## ordered Hf$_{0.75}$Zr$_{0.25}$S$_2$ (C2/m, No. 12)
HSE06+D3 results
calculated density: 5.238 g/cc
⟨d$_{NN}$⟩: 2.535 angstrom

## TaNbAsBi (Cm, No. 8)
r2SCAN results
calculated density: 11.50 g/cc
⟨d$_{NN}$⟩: 2.674 angstrom
unit-cell parameter a: 12.58 angstrom
cell length b: 3.616 angstrom
lattice parameter c: 7.364 angstrom
β (conventional cell): 105.9 degrees

## CsPbBr$_3$ (I4/mcm, No. 140)
PBEsol results
calculated density: 4.910 g/cc
⟨d$_{NN}$⟩: 3.106 angstrom
unit-cell parameter a: 8.115 angstrom
lattice parameter c: 11.91 angstrom
minimum pair distance r$_{min}$ around Pb sites: 2.965 angstrom
experiment: CsPbBr3 (orthorhombic, Pnma): density 4.86 g/cm³

## Hg2Zn3S4Te (R3m)
r2SCAN results
calculated density: 5.996 g/cc
⟨d$_{NN}$⟩: 2.418 angstrom
unit-cell parameter a: 4.019 angstrom
lattice parameter c: 50.69 angstrom
mean radius of the first coordination shell around the mercury site: 2.635 angstrom

## YbCo$_2$Ga$_2$ (I4/mmm, No. 139)
r2SCAN results
calculated density: 9.011 g/cc
⟨d$_{NN}$⟩: 2.479 angstrom
minimum first-shell distance around Co: 2.317 angstrom
d$_{max}$ from Co to its first coordination shell: 2.317 angstrom

## SrPtNi$_4$ (P$\bar{6}$m2, No. 187)
PBEsol results
calculated density: 9.623 g/cc
⟨d$_{NN}$⟩: 2.531 angstrom
unit-cell parameter a: 5.102 angstrom
lattice parameter c: 3.961 angstrom
mean radius of the first coordination shell around the nickel site: 2.495 angstrom

## Au$_2$ZnGa$_3$ (P4$_2$/mcm, No. 132)
r2SCAN results
calculated density: 9.901 g/cc
⟨d$_{NN}$⟩: 2.631 angstrom
unit-cell parameter a: 5.999 angstrom
lattice parameter c: 6.231 angstrom

## Al$_3$ScO$_6$ (R$\bar{3}$, No. 148)
r2SCAN results
calculated density: 3.810 g/cc
⟨d$_{NN}$⟩: 1.871 angstrom
unit-cell parameter a: 8.301 angstrom
lattice parameter c: 9.725 angstrom
average distance from the Al site to its 6 nearest neighbors: 1.976 angstrom

## Nb$_3$AlN (Cmcm, No. 63)
r2SCAN results
calculated density: 7.235 g/cc
⟨d$_{NN}$⟩: 2.280 angstrom
unit-cell parameter a: 3.250 angstrom
cell length b: 10.71 angstrom
lattice parameter c: 8.432 angstrom
average distance from the Al site to its 8 nearest neighbors: 2.720 angstrom

## ScCdIn$_2$ (P4/mmm, No. 123)
r2SCAN results
calculated density: 7.302 g/cc
⟨d$_{NN}$⟩: 3.132 angstrom
unit-cell parameter a: 4.486 angstrom
lattice parameter c: 4.373 angstrom
average distance from the Cd site to its 12 nearest neighbors: 3.146 angstrom

## Al$_2$TiO$_5$ (Pnnm, No. 58)
HSE06 results
calculated density: 3.235 g/cc
⟨d$_{NN}$⟩: 1.822 angstrom
unit-cell parameter a: 7.834 angstrom
cell length b: 8.201 angstrom
lattice parameter c: 5.812 angstrom
average distance from the Ti site to its 4 nearest neighbors: 1.803 angstrom
experiment: Al2TiO5 (orthorhombic, Cmcm): density 3.62 g/cm³

## Heusler Co$_2$MnGa (Fm$\bar{3}$m, No. 225)
r2SCAN results
calculated density: 8.791 g/cc
⟨d$_{NN}$⟩: 2.459 angstrom
unit-cell parameter a: 5.680 angstrom
minimum pair distance r$_{min}$ around Co sites: 2.459 angstrom
experiment: a = 5.77 Å (L21 full Heusler, 300 K, powder XRD)

## Ba2Bi2Se7 (Imma)
r2SCAN results
calculated density: 5.774 g/cc
⟨d$_{NN}$⟩: 2.929 angstrom
unit-cell parameter a: 11.05 angstrom
cell length b: 11.51 angstrom
lattice parameter c: 11.26 angstrom
mean radius of the first coordination shell around the selenium site: 2.838 angstrom

## Sc5Bi4Te (I4/mmm)
r2SCAN results
calculated density: 7.345 g/cc
⟨d$_{NN}$⟩: 2.985 angstrom
unit-cell parameter a: 4.237 angstrom
lattice parameter c: 29.93 angstrom
average distance from the Te site to its 6 nearest neighbors: 2.995 angstrom

## Al$_2$GaP$_2$As (I4mm, No. 107)
r2SCAN results
calculated density: 4.244 g/cc
⟨d$_{NN}$⟩: 2.536 angstrom
unit-cell parameter a: 3.628 angstrom
lattice parameter c: 15.49 angstrom
average distance from the Al site to its 6 nearest neighbors: 2.561 angstrom

## Mg$_4$In$_4$Sn (Cm, No. 8)
r2SCAN results
calculated density: 5.282 g/cc
⟨d$_{NN}$⟩: 3.106 angstrom
unit-cell parameter a: 13.86 angstrom
cell length b: 4.416 angstrom
lattice parameter c: 9.545 angstrom
β (conventional cell): 133.4 degrees

## Mg2GeO4 (P-3m1)
PBEsol results
calculated density: 3.991 g/cc
⟨d$_{NN}$⟩: 1.854 angstrom
unit-cell parameter a: 5.995 angstrom
lattice parameter c: 4.953 angstrom
experiment: Mg2GeO4 (olivine, Pnma): density 4.029 g/cm³ (single crystal, 298 K)

## Pd$_5$Zn$_3$ (Cmmm, No. 65)
PBEsol results
calculated density: 10.78 g/cc
⟨d$_{NN}$⟩: 2.605 angstrom
unit-cell parameter a: 6.843 angstrom
cell length b: 8.122 angstrom
lattice parameter c: 4.035 angstrom
average distance from the Pd site to its 12 nearest neighbors: 2.726 angstrom

## In$_2$B$_2$As$_3$Sb (Fmm2, No. 42)
r2SCAN results
calculated density: 5.729 g/cc
⟨d$_{NN}$⟩: 2.302 angstrom
unit-cell parameter a: 7.634 angstrom
cell length b: 7.723 angstrom
lattice parameter c: 11.75 angstrom
average distance from the B site to its 4 nearest neighbors: 2.239 angstrom

## Cr$_3$S$_4$ (R$\bar{3}$, No. 148)
r2SCAN results
calculated density: 4.187 g/cc
⟨d$_{NN}$⟩: 2.271 angstrom
unit-cell parameter a: 8.764 angstrom
lattice parameter c: 10.17 angstrom
mean radius of the first coordination shell around the sulfur site: 2.282 angstrom
experiment: Cr3S4 (brezinaite, C2/m): density 4.12 g/cm³

## PdCoPt$_2$ (P4/mmm, No. 123)
PBEsol results
calculated density: 16.58 g/cc
⟨d$_{NN}$⟩: 2.696 angstrom
unit-cell parameter a: 3.825 angstrom
lattice parameter c: 3.802 angstrom
average distance from the Pd site to its 12 nearest neighbors: 2.699 angstrom

## Mg$_2$LaBiO$_6$ (R3, No. 146), R3-ordered, unlike-pair fraction 50%
HSE06 results
calculated density: 6.420 g/cc
⟨d$_{NN}$⟩: 2.099 angstrom
unit-cell parameter a: 5.515 angstrom
lattice parameter c: 29.02 angstrom

## Zr$_3$PtPdNiGa$_3$ (P$\bar{6}$2m, No. 189)
r2SCAN results
calculated density: 9.217 g/cc
⟨d$_{NN}$⟩: 2.630 angstrom
unit-cell parameter a: 7.080 angstrom
lattice parameter c: 6.997 angstrom
average distance from the Ga site to its 12 nearest neighbors: 2.890 angstrom

## ZnCuSi$_2$O$_6$ (R3, No. 146)
r2SCAN results
calculated density: 5.223 g/cc
⟨d$_{NN}$⟩: 1.812 angstrom
unit-cell parameter a: 4.741 angstrom
lattice parameter c: 13.77 angstrom
average distance from the Si site to its 6 nearest neighbors: 1.790 angstrom